First-principles data

According to r²SCANh, LuCu3O3 (Im-3) has an average volume per atom of 13 Å3/atom.
According to r²SCAN, N₄P₂Pb (P6₃) has an average volume per atom of 13 Å3/atom.
According to r²SCAN, Ir₂PtSb₃TaY₂ (I4̄m2) has an average volume per atom of 22 Å3/atom.
According to r²SCAN, HfTi3NbN5 (R3m) has an average volume per atom of 10 Å3/atom.
At the r²SCAN+U+rVV10 level, vanadia (P4/n) shows an average volume per atom of 12 Å3/atom. When V2O5 (Pmmn) is measured, the volume is 12.65 Å³/atom (diffraction).
According to PBE0, BaZrTeO6 (P312) has an average volume per atom of 16 Å3/atom.
According to r²SCAN, N₇Ti₈ (Fm3̄m) has an average volume per atom of 10 Å3/atom.
According to r²SCAN+rVV10, AgO₂Tl (P6₃/mmc) has an average volume per atom of 16 Å3/atom.
According to r²SCAN, Ga₂KP₃Zn (Ama2) has an average volume per atom of 22 Å3/atom.
According to r²SCAN, AgBaCuSiTe₄ (Cc) has an average volume per atom of 32 Å3/atom.
At the HSEsol level, AlAsTe₃ (C2/m) shows an average volume per atom of 28 Å3/atom.
At the r²SCAN level, Al₅Ca₂Zn₃ (Ibam) shows an average volume per atom of 19 Å3/atom.